compound	space group	case	theory	remark	result	observed
ilmenite-type CaSnO3	-	-	hybrid DFT (HSE06)	-	computed widest band gap in the vicinity of the Fermi level 4.851 eV; computed HOMO-LUMO energy gap ΔEHL 4.851 eV	band gap = 4.4 eV (powder, optical absorption)
CuAu-ordered Ga2PAs	P-4m2	Si substituting for Ga, under +1% of biaxial strain in the (001) plane, 6.25% Si	PBEsol+D3	-	computed widest band gap in the vicinity of the Fermi level 1.026 eV; computed HOMO-LUMO energy gap ΔEHL 0.000 eV	undoped GaP0.5As0.5 (alloy, F-43m): band gap = 2.05 eV
tetragonal ordered LiCl0.5Br0.5	P-4m2	neutral Cl-site vacancy (VCl), 32-atom supercell	DFT (r2SCAN)	-	computed widest band gap in the vicinity of the Fermi level 3.704 eV; computed HOMO-LUMO energy gap ΔEHL 1.039 eV	-
rhombohedral Pb2HfSnO6	R3	Al atom occupying a Pb lattice site (AlPb) (site 1 of 2), sublattice concentration 1/6	B1WC	-	computed widest band gap in the vicinity of the Fermi level 1.217 eV; computed HOMO-LUMO energy gap ΔEHL 1.154 eV; total magnetic moment per cell 1 Bohr magnetons; highest spin moment of any atom 0.318 Bohr magnetons	-
orthorhombic Bi2SiO5	Cmc21	Se atom occupying an O lattice site (SeO) (1-fold site), sublattice concentration 1/20	DD-RSH-CAM	-	computed widest band gap in the vicinity of the Fermi level 4.160 eV; computed HOMO-LUMO energy gap ΔEHL 4.160 eV	-
ullmannite-type IrBiSe	-	Pb atom occupying a Bi lattice site (PbBi), sublattice concentration 1/8	TASK	-	computed widest band gap in the vicinity of the Fermi level 0.682 eV; computed HOMO-LUMO energy gap ΔEHL 0.000 eV	-
rhombohedral Y3ScO6	R-3	-	hybrid DFT (HSE06)	-	computed widest band gap in the vicinity of the Fermi level 6.228 eV; computed HOMO-LUMO energy gap ΔEHL 6.228 eV	-
Ba2Ag2S2Se	P-1	-	PBEsol+D3	-	computed widest band gap in the vicinity of the Fermi level 1.071 eV; computed HOMO-LUMO energy gap ΔEHL 1.071 eV	-
KMnSbCl6	P312	neutral H interstitial, 27-atom cell	RS-DDH	-	computed widest band gap in the vicinity of the Fermi level 4.451 eV; computed HOMO-LUMO energy gap ΔEHL 4.451 eV; total magnetic moment per cell 14 Bohr magnetons; highest spin moment of any atom 4.579 Bohr magnetons	-
trigonal K2BaMnV2O8	P-3m1	neutral Ba-on-K antisite defect (Ba_K), 28-atom supercell	r2SCAN+rVV10	-	computed widest band gap in the vicinity of the Fermi level 1.418 eV; computed HOMO-LUMO energy gap ΔEHL 0.069 eV	-
orthorhombic SrCaZnP2	Cmc21	Ba atom occupying a Sr lattice site (BaSr), sublattice concentration 1/6	hybrid DFT (HSE06)	-	computed widest band gap in the vicinity of the Fermi level 1.514 eV; computed HOMO-LUMO energy gap ΔEHL 1.514 eV	-
monoclinic CaYO2Cl	C2/m	I atom occupying a Cl lattice site (ICl), sublattice concentration 1/6	hybrid DFT (HSE06)	-	computed widest band gap in the vicinity of the Fermi level 5.517 eV; computed HOMO-LUMO energy gap ΔEHL 5.517 eV	-
double perovskite Ba2ScSbO6	-	-	evGW@r2SCAN	-	computed widest band gap in the vicinity of the Fermi level 6.459 eV; computed HOMO-LUMO energy gap ΔEHL 6.459 eV	band gap = 4.2 eV (powder, diffuse reflectance)
hexagonal La3ZnAlS7	P63	Ca atom occupying a La lattice site (CaLa), sublattice concentration 1/12	DFT-PBEsol	-	computed widest band gap in the vicinity of the Fermi level 2.121 eV; computed HOMO-LUMO energy gap ΔEHL 0.000 eV	-
trirutile-type NiTa2O6	-	-	PBEsol+SOC	-	computed widest band gap in the vicinity of the Fermi level 0.793 eV; computed HOMO-LUMO energy gap ΔEHL 0.793 eV	-
KFeSSe	P2	neutral Fe vacancy (site 2 of 2), 48-atom cell	MN15	doubtful	computed widest band gap in the vicinity of the Fermi level 2.007 eV; computed HOMO-LUMO energy gap ΔEHL 2.007 eV	-
Th3P4-type Zr3N4	-	-	PBEsol+U	-	computed widest band gap in the vicinity of the Fermi level 0.750 eV; computed HOMO-LUMO energy gap ΔEHL 0.750 eV	band gap = 1.6 eV (cubic Th3P4 type, direct; spectroscopy combined with theory, soft X-ray spectroscopy)
orthorhombic KHg2AlS4	I222	neutral Hg-on-Al antisite defect (HgAl), 32-atom supercell	DD-RSH-CAM	-	computed widest band gap in the vicinity of the Fermi level 1.845 eV; computed HOMO-LUMO energy gap ΔEHL 0.721 eV; total magnetic moment per cell 1 Bohr magnetons; highest spin moment of any atom 0.146 Bohr magnetons	-
hexagonal ZnTiO3	-	-	evGW@r2SCAN	-	computed widest band gap in the vicinity of the Fermi level 6.258 eV; computed HOMO-LUMO energy gap ΔEHL 6.258 eV	band gap = 3.1 eV
RbLiAg2Br4	I222	neutral Ag vacancy, 32-atom cell	DFT (r2SCAN)	-	computed widest band gap in the vicinity of the Fermi level 2.342 eV; computed HOMO-LUMO energy gap ΔEHL 0.000 eV	-
In2Si2O7	C2/m	Li substituting for In, 1 in 6	hybrid DFT (HSE06)	-	computed widest band gap in the vicinity of the Fermi level 3.792 eV; computed HOMO-LUMO energy gap ΔEHL 0.103 eV; total magnetic moment per cell 2 Bohr magnetons; highest spin moment of any atom 0.463 Bohr magnetons	-
In4Se3S	P3m1	-	HSEsol	-	computed widest band gap in the vicinity of the Fermi level 1.008 eV; computed HOMO-LUMO energy gap ΔEHL 1.008 eV	-
triclinic TeS	P1	Br atom occupying a S lattice site (BrS) (site 1 of 3), with 8.33% bromine	HSE06+D3(BJ)	-	computed widest band gap in the vicinity of the Fermi level 0.481 eV; computed HOMO-LUMO energy gap ΔEHL 0.000 eV	-
CrSbSe3	Pnma	Hg substituting for Sb, 1 in 8	DFT (r2SCAN)	-	computed widest band gap in the vicinity of the Fermi level 0.706 eV; computed HOMO-LUMO energy gap ΔEHL 0.000 eV	undoped CrSbSe3 (Pnma): band gap = 0.7 eV (polycrystal, resistivity against temperature)